Simulation summary

β-Sn3N4 / GGA-PBEsol / elastic constant C44 33.76 GPa / highest zone-centre vibration of the computed cell 760.8 cm⁻¹ / Poisson's ratio (Hill average) 0.375 / Vickers hardness (empirical estimate) 4.751 GPa / longitudinal speed of sound in a polycrystal 5.158 km/s / transverse speed of sound in a polycrystal 2.310 km/s; vs measured: Sn3N4 (Fd-3m): Vickers hardness 11 GPa (load 1 N)
cubic CaSiO3 perovskite in Pm-3m / B1WC / theoretical smallest direct gap 6.886 eV
InMo4C2As in P-6m2, no. 187 / GGA-PBEsol / formation energy -0.12 eV per atom
Pb4SSe3 in P4/mmm, no. 123 / GGA-PBEsol / shear modulus (Hill average) 30.80 GPa / Young's modulus (Hill average) 77.86 GPa / elastic constant C11 95.84 GPa / elastic constant C12 59.72 GPa / elastic constant C13 12.13 GPa / elastic constant C33 135.5 GPa
FeNi2Te4 in C2/m / optB86b-vdW (remark: doubtful: it includes the strain energy of another functional's geometry) / formation energy -0.16 eV per atom
Cu3AlS4 in I-42m, +2.25% uniaxial strain along [001], other dimensions held / r²SCAN / mean distance to the nearest neighbour 2.281 Å / shortest distance from Al to its first shell of neighbours 2.279 Å / longest distance from Al to its first shell of neighbours 2.279 Å
P2O2S in P-3m1, no. 164 / LAK / volume 16.9 Å³ per atom
ZnAl2O4 spinel in Fd-3m, -2% biaxial strain in the (110) plane / LDA / theoretical band gap 4.09 eV
Mg5SeTe4 in I-4m2, no. 119, -1% isotropic strain within the (001) plane / TASK / theoretical band gap 4.20 eV
ULi3O4 in I4/mmm, no. 139, [100] axis strained uniaxially by +2% / PET-OMat-S (machine-learned potential) / energy relative to the unstrained cell 2.262 meV/atom / uniaxial stress, positive in tension 3.333 GPa
Li2SiS3 in Cc, no. 9 / HSE / lowest optical phonon at the zone centre (negative if imaginary) 99.84 cm⁻¹
PdAu in I4_1/amd, no. 141, constrained to the PtPd lattice / GGA-PBEsol / density of states within about 0.2 eV of the Fermi level 0.757 states/eV per atom / Drude plasma energy (mean over directions) 5.491 eV / Drude plasma energy (in the basal plane) 5.576 eV / Drude plasma energy (along c) 5.316 eV / resistivity times mean free path, ρλ (mean over directions) 11.03 10⁻¹⁶ Ω m² / resistivity times mean free path, ρλ (in the basal plane) 11.40 10⁻¹⁶ Ω m²
HfZrSnSe6 in P312, -1.5% biaxial strain in the (0001) plane / vdW-DF-C09 / volume 24.2 Å³ per atom
TaAlCaSrO6 in F-43m, no. 216 / MGGAC (remark: doubtful) / hole mass (harmonic mean over directions) 1.160 m_e
BiCsF4 in P4/mmm, no. 123 / SevenNet-l3i5 (machine-learned potential) / volume 19.2 Å³ per atom
Ba3SrO3 in R3m / vdW-DF-C09 / volume 28.9 Å³ per atom
W3Mn3Si2 in R32, no. 155 / MACE-MPA-0 (machine-learned potential) / transverse speed of sound in a polycrystal 3.053 km/s / elastic Debye temperature 429.1 K
Cd3S2Se in P6_3mc, no. 186 / GGA-PBEsol (remark: doubtful) / lattice thermal conductivity across the c axis at 300 K 8.271 W/(m K)
LuYRbF7 in Amm2, no. 38, constrained to the CsYLuF7 lattice / HSE12 / theoretical band gap 9.26 eV
Ga2In2Y in I4/mmm, no. 139 / HSE / theoretical band gap 0.00 eV
CrV3Zr4Ge4 in C2/m, no. 12, at a pressure of 15 GPa / GGA-PBEsol / density of states within about 0.4 eV of the Fermi level 0.470 states/eV per atom
Ba4Mg2CuAuSn4 in Imm2 / HSE / formation energy -0.57 eV per atom
ZnCd2CaSe4 in R3m, no. 160 / HSE (remark: without LO-TO splitting) / highest zone-center phonon 255 cm⁻¹
RuTa2N in P-6m2, no. 187 / MS-PBEl / volume 13.4 Å³ per atom